Computed values

With DFT (PBE), we obtain for PdNiSi2 (Pmn21) (biaxially strained by +0.5% in the (100) plane) a volume per atom of 13.8 Å³ per atom.
Calculations on Ti3Mo3Al2C4 (P3m1) (biaxially strained by +2% in the (10-10) plane) with DFT (PBE) yield a volume per atom of 12.8 Å³ per atom.
With PET-OMAD-S+D3(BJ) (machine-learned potential), we obtain for Ba2ZrPbO6 (P4/mmm) (uniaxially strained by -1.5% along [001]) a volume per atom of 14.8 Å³ per atom.
With SevenNet-0 (machine-learned potential), we obtain for Cu2NiPbS4 (I-4) (uniaxially strained by -0.8% along [001]) a volume per atom of 20.1 Å³ per atom.
With PBE+D3(BJ), we obtain for Mo3WS5Se3 (P3m1) a volume per atom of 18.2 Å³ per atom.
Calculations on Pt4AgCuIn2 (P4/mmm) (uniaxially strained by -4.5% along [110]) with DFT-LDA yield a volume per atom of 15.2 Å³ per atom.
Calculations on CaMnO3 (Pm-3m) with DFT (r2SCAN) yield a volume per atom of 10.4 Å³ per atom.
Measurements on LaH2 (Fm-3m) find a volume of 15.00 Å³/atom (diffraction). With PET-OMat-S (machine-learned potential), we obtain for LaH2 (P42/mnm) a volume per atom of 16.6 Å³ per atom.
As measured, Ni3Fe (Pm-3m) has a volume of 11.14 Å³/atom (diffraction). Calculations on awaruite (Ni3Fe) with DFT (r2SCAN) yield a volume per atom of 10.8 Å³ per atom.
Calculations on TiSiO4 (F-43m) with DFT (PBEsol) yield a volume per atom of 20.6 Å³ per atom.
Calculations on SnSi4C5 (P3m1) (biaxially strained by +0.5% in the (11-20) plane) with DFT (PBE) yield a volume per atom of 11.7 Å³ per atom.
With rev-vdW-DF2, we obtain for PtNiSi2 (P4mm) (+1% uniaxial strain along [100]) a volume per atom of 13.4 Å³ per atom.
Experimentally, MgAuSn (F-43m) has a volume of 21.95 Å³/atom (diffraction). With PET-MAD-S 1.6 (machine-learned potential), we obtain for half-Heusler MgAuSn (F-43m) a volume per atom of 22.3 Å³ per atom.
With PET-MAD-S 1.6 (machine-learned potential), we obtain for Zr4CN3 (Pm-3m) (biaxially strained by -1.2% in the (001) plane) a volume per atom of 12.1 Å³ per atom.
Calculations on Cd2SSe (P4/mmm) (at 6 GPa) with PBE+D3 yield a volume per atom of 20.2 Å³ per atom.
Calculations on YMnSi (P4/nmm) with PET-OMat-S (machine-learned potential) yield a volume per atom of 18.4 Å³ per atom.
With WC, we obtain for Ti3VO8 (C2/m) a volume per atom of 10.2 Å³ per atom.
With DFT-LDA, we obtain for RuIr2 (Amm2) a volume per atom of 13.7 Å³ per atom.
With DFT (PBEsol), we obtain for Ti4Ru5Ni (P4/mmm) (biaxially strained by -0.5% in the (110) plane) a volume per atom of 13.7 Å³ per atom.
Calculations on LiAuO (Cmme) with DFT (PBEsol) yield a volume per atom of 14.4 Å³ per atom.
Calculations on Si2GeP4 (P21/m) (uniaxially strained by +4.5% along [001]) with DFT (r2SCAN) yield a volume per atom of 22.4 Å³ per atom.
Calculations on B20 CoSi (P213) with DFT (PBE) yield a volume per atom of 10.9 Å³ per atom.
Calculations on CeAlGe (I41md) (uniaxially strained by -3% along [100]) with SevenNet-l3i5 (machine-learned potential) yield a volume per atom of 22.1 Å³ per atom.
Calculations on MnFePtNi5 (Amm2) with MACE-MPA-0 (machine-learned potential) yield a volume per atom of 12.0 Å³ per atom.